ScZrIn₆ in P4/mmm was studied in r2SCAN meta-GGA, where its heat of formation equals -0.35 eV per atom.
Within HSE06 hybrid DFT, Ca₂LaS₃ in P3̄m1 (remark: without LO-TO splitting) is found to have an ω_max(Γ) of 306 cm-1.
KScPo₂ in P6₃/mmc was studied in SCAN+rVV10, where its computed minimum direct band gap equals 1.331 eV.
Within DFT-LDA, AgGa₂Ge in P4/mmm (remark: doubtful) is found to have a Fermi-surface average of vF of 11.24 10⁵ m/s.
Within r2SCAN meta-GGA, Pb₃SnSe₂Te₂ in R3m (remark: doubtful) is found to have a hole conductivity effective mass (directional harmonic mean) of 0.118 m_0.
Within MACE-MPA-0 (machine-learned potential), V₇Ru in Im3̄m is found to have a volume per atom of 13.5 Å3/atom.
Na4BrCl3 in Amm2 was studied in HSE06 hybrid DFT, where its largest normal-mode wavenumber at the simulation cell's Brillouin-zone center equals 208.0 cm-1.
Within r2SCAN meta-GGA, Sr3CaS2O2 in Cmmm is found to have a hole conductivity effective mass (directional harmonic mean) of 0.906 m_0 and a largest normal-mode wavenumber at the simulation cell's Brillouin-zone center of 336.9 cm-1.
Within DFT-LDA, GaGeSb₂ in R3̄m is found to have a DOS within ~0.2 eV of EF of 0.490 states/eV per atom and a Fermi-surface average of vF of 11.37 10⁵ m/s.
Measurements on Ag2CdGeS4 (Pna21) find a band gap of 2.32 eV (UV/vis/NIR diffuse reflectance). Ag₂CdGeS₄ in I4̄ was studied in HSE06 hybrid DFT, where its computed electronic band gap equals 1.94 eV.
Within GGA-PBEsol, MgCu2SiS2Se2 in C2 is found to have a Debye temperature from elastic constants of 312.5 K.
RbK₂ReO₄ in I4̄ (at 10 GPa) was studied in r2SCAN meta-GGA, where its lowest ω_opt(Γ) (< 0 if imaginary) equals 104.9 cm-1, its relative permittivity εr (electronic contribution, averaged over directions) equals 3.299, its isotropically averaged refractive index n(λ → ∞) equals 1.816 and its birefringence Δn (ne − no) equals -0.130.
TaRhGe in F4̄3m was studied in PBEsol0, where its computed electronic band gap equals 2.48 eV.
Within evGW0@r2SCAN, Cd2HgS3 in P63mc is found to have a computed electronic band gap of 1.33 eV.
Within mBJ, AgLiHgSiTe₄ in I4̄ (remark: doubtful) is found to have a hole conductivity effective mass (directional harmonic mean) of 0.889 m_0.
Within MACE-MPA-0 (machine-learned potential), Mg₂Cd₂HgS₅ in Imm2 is found to have an incompressibility of 52 GPa.
Within HSE06 hybrid DFT, Sr₂NbO₄ in I4/mmm (at 20 GPa) is found to have a lowest ω_opt(Γ) (< 0 if imaginary) of 126.6 cm-1.
Within r2SCAN meta-GGA, ordered ZnS₀.₆Te₀.₄ in Imm2 is found to have a hole conductivity effective mass (directional harmonic mean) of 0.395 m_0.
In₄AuCu in I422 was studied in HSE06 hybrid DFT, where its heat of formation equals -0.12 eV per atom.
Measurements on AlPO4 (α-quartz type, P3121) find a longitudinal speed of sound of 5.29 km/s (298 K, Hill average from single-crystal constants, ultrasonic pulse), a transverse speed of sound of 3.55 km/s (298 K, Hill average from single-crystal constants, ultrasonic pulse) and a Debye temperature of 492.5 K (298 K, from elastic constants, ultrasonic pulse). Within r2SCAN meta-GGA, aluminium phosphate (AlPO₄) in I4̄ is found to have an elastic stiffness coefficient c33 of 70.60 GPa, an elastic stiffness coefficient c44 of 17.71 GPa, a polycrystalline P-wave velocity of 5.071 km/s, a transverse elastic wave velocity in the polycrystal of 3.311 km/s and a Debye temperature from elastic constants of 433.9 K.
SrAl₂P₂ in P6₃/mmc was studied in PET-OMAD-S (machine-learned potential) (remark: without LO-TO splitting), where its ω_max(Γ) equals 413 cm-1.
Within GGA-PBEsol, Ba₂Zn₃ in R3̄m is found to have an incompressibility of 25 GPa.
Within HISS, MgZr₂Rh in P4mm (at 3 GPa) is found to have a volume per atom of 19.0 Å3/atom.
When LaOI (P4/nmm) is measured, the volume is 26.12 Å³/atom (diffraction). Within PET-OMat-S+D3(BJ) (machine-learned potential), LaOI in P4/nmm is found to have a volume per atom of 25.7 Å3/atom.
Ca₂Pt₃Cu in R3̄m was studied in r2SCAN+SOC, where its volume per atom equals 18.0 Å3/atom.
In experiments on HfO2 (P21/c) at ambient pressure, the volume is 11.53 Å³/atom (diffraction). HfO2 in P42/nmc (at 7.5 GPa) was studied in PET-OMat-S+D3(BJ) (machine-learned potential), where its volume per atom equals 10.6 Å3/atom.
Be2C3 in Pnnm (+2.4% uniaxial strain along [010]) was studied in AK13, where its relative permittivity εr (electronic contribution, averaged over directions) equals 6.725 and its isotropically averaged refractive index n(λ → ∞) equals 2.593.
Within HSE06 hybrid DFT, ordered Mg₀.₂₅Cd₀.₇₅ in Pm3̄m is found to have a DOS within ~0.2 eV of EF of 0.324 states/eV per atom and a Fermi-surface average of vF of 14.05 10⁵ m/s.
LiLa₂AuO₂Te₂ in P4̄m2 (-0.75% biaxial strain in the (001) plane) was studied in r2SCAN meta-GGA, where its lowest ω_opt(Γ) (< 0 if imaginary) equals 32.61 cm-1, its relative permittivity εr (electronic contribution, averaged over directions) equals 7.639 and its isotropically averaged refractive index n(λ → ∞) equals 2.764.
Within PET-OMat-S (machine-learned potential), Sr2SnSe3 in P-3m1 is found to have a Hill-averaged shear modulus GH of 26.05 GPa, a Young's modulus (Voigt–Reuss–Hill average) of 64.93 GPa, an elastic stiffness coefficient c11 of 73.74 GPa, an elastic stiffness coefficient c12 of 21.94 GPa, an elastic stiffness coefficient c13 of 30.83 GPa and an elastic stiffness coefficient c33 of 69.55 GPa.
ordered Hf₀.₂Zr₀.₈ in Immm (+2% biaxial strain in the (010) plane) was studied in PET-MAD-S 1.6 (machine-learned potential), where its strain-induced change in total energy equals 10.81 meV/atom and its ⟨σ∥⟩ (tension positive) equals 3.622 GPa.
Within r2SCAN meta-GGA, SrMg2As2O8 in R-3 is found to have a volume per atom of 12.1 Å3/atom.